When VMnGa2 [F-43m] is calculated with PBEsol, the lowest optical phonon at the zone centre (negative if imaginary) is 143.5 cm⁻¹.
We ran optB88-vdW on Y2Ru3Ni [R-3m] and found that its density of states within about 0.2 eV of the Fermi level is 0.738 states/eV per atom.
We ran PET-OMat-S (machine-learned potential) on Ti2PtAl3 [R-3m] and found that its bulk modulus is 136 GPa.
When CrSnO4 [P213] is calculated with CHGNet 0.3.0 (machine-learned potential), the volume is 16 Å³/atom.
When CsRbTe2 [Pmc21] is calculated with LDA, the computed smallest direct gap is 0.909 eV.
We ran PET-MAD-S 1.6 (machine-learned potential) on CsLi2Cl2I [P21/m] and found that its formation energy is -2.0 eV/atom.
When γ-MoC [P-6m2] is calculated with r2SCAN, the elastic constant C33 is 895.7 GPa, the elastic constant C44 is 261.2 GPa, the highest zone-centre vibration of the computed cell is 634.9 cm⁻¹, the Poisson's ratio (Hill average) is 0.217, the longitudinal speed of sound in a polycrystal is 8.997 km/s and the transverse speed of sound in a polycrystal is 5.407 km/s. When MoC (hexagonal) is measured, the Poisson's ratio is 0.204.
When CsKH2Br4 [I422] is calculated with SevenNet-0+D3(BJ) (machine-learned potential) (remark: without LO-TO splitting), the highest zone-center phonon frequency is 632 cm-1.
We ran PBEsol on TaVB4 [P6/mmm] (superlattice with 1/1 periodicity) and found that its electrons' mean free path at 300 K is 7.678 nm.
When Ag4SnIn [P4/mmm] is calculated with PBEsol (remark: without LO-TO splitting), the highest zone-center phonon frequency is 145 cm-1.
We ran PBEsol on Sr2AlNbO6 [I4/m] and found that its lattice constant a is 5.491 Å, its lattice constant c is 7.773 Å, its density is 5.542 g/cm³ and its mean distance to the nearest neighbour is 2.073 Å.
When Zr2PdCu3In2 [P-4m2] is calculated with MACE-MPA-0 (machine-learned potential) (remark: without LO-TO splitting), the highest zone-center phonon frequency is 184 cm-1.
When AuCuCoSn [P3m1] (under 15 GPa pressure) is calculated with HSEsol, the density of states within about 0.2 eV of the Fermi level is 0.260 states/eV per atom and the mean Fermi velocity is 6.670 10⁵ m/s.
When HfSnS4 [Pnc2] is calculated with PET-OMAD-S (machine-learned potential), the formation energy is -0.9 eV/atom.
We ran LDA (VWN) on ScCdGa [P-6m2] and found that its density of states within about 0.2 eV of the Fermi level is 0.682 states/eV per atom and its mean Fermi velocity is 4.525 10⁵ m/s.
We ran r²SCAN+D3(BJ) on ordered Sr0.5Ca0.5I1.5Br0.5 [C2/m] and found that its hole mass (harmonic mean over directions) is 0.917 m_e, its highest zone-centre vibration of the computed cell is 198.2 cm⁻¹ and its energy of mixing from SrCaI4 and SrCaBr4 in the P2/m structure is 2.525 meV/atom.
We ran PET-OMat-S (machine-learned potential) on Ca2MnO3 [P-3m1] and found that its elastic constant C44 is 61.29 GPa, its Poisson's ratio (Hill average) is 0.266, its longitudinal speed of sound in a polycrystal is 7.145 km/s, its transverse speed of sound in a polycrystal is 4.036 km/s and its elastic Debye temperature is 566.1 K.
When rock salt CdS [Fm-3m] (-1% uniaxial strain parallel to [111]) is calculated with PBEsol+D3(BJ) (remark: doubtful: the gap is so narrow that the bands may be crossed or inverted), the computed band gap is 0.1 eV. When unstrained CdS (P63mc) is measured, the band gap is 2.42 eV (bulk).
We ran r²SCAN+D3(BJ)-ATM+SOC on NbRuMo4 [Cmm2] and found that its density of states within about 0.2 eV of the Fermi level is 0.938 states/eV per atom.
We ran r2SCAN on BaY2Ag3 [P4/mmm] and found that its phonon-limited resistivity at 300 K is 29 μΩ cm.
We ran r2SCAN on Cr2Mn [Cmcm] (+1.6% (010) biaxial strain) and found that its volume is 11 Å³/atom.
We ran vdW-DF on Pd2Tl3 [P-3m1] (-2.4% (10-10) biaxial strain) (remark: without LO-TO splitting) and found that its highest zone-center phonon frequency is 138 cm-1.
We ran PBEsol on Ca2MoSeO8 [I-4] and found that its volume is 13 Å³/atom.
We ran r2SCAN on Ba2LaBiO6 [C2/m] ([010] axis strained by -4.5%, remaining dimensions unchanged) (remark: without LO-TO splitting) and found that its highest zone-center phonon frequency is 692 cm-1.
We ran r2SCAN on TaIr5Al4 [P4/mmm] and found that its formation energy is -1.0 eV/atom.
We ran r2SCAN on Gd3AlO [P-4m2] and found that its net magnetic moment is 0.0 μB/atom.
We ran PET-OMAD-S (machine-learned potential) on Mo4ZnGeC2 [P-6m2] and found that its shear modulus (Hill average) is 84.89 GPa, its Young's modulus (Hill average) is 221.1 GPa, its elastic constant C11 is 281.8 GPa, its elastic constant C12 is 123.7 GPa, its elastic constant C13 is 150.5 GPa and its elastic constant C33 is 265.8 GPa.
When ZnAsS3 [C2/m] (+1.5% (001) biaxial strain) is calculated with PET-MAD-S 1.6+D3(BJ) (machine-learned potential), the lowest optical phonon at the zone centre (negative if imaginary) is 51.83 cm⁻¹.
We ran MACE-MPA-0 (machine-learned potential) on Be2SnSiP4 [I-4] (+2% biaxial strain in the (001) plane) and found that its energy relative to the unstrained cell is 5.240 meV/atom and its mean in-plane stress, positive in tension is 2.237 GPa.
When perovskite KTaO3 is calculated with PET-OMAD-S (machine-learned potential), the volume is 13 Å³/atom. Experimentally, it has a volume of 12.69 Å³/atom (298 K, diffraction).
We ran r2SCAN on Pt6AuMn [Fm-3m] (remark: not the ground state) and found that its computed band gap is 0.0 eV.
When Mg2La3Sn [Cmmm] is calculated with optB88-vdW, the volume is 31 Å³/atom.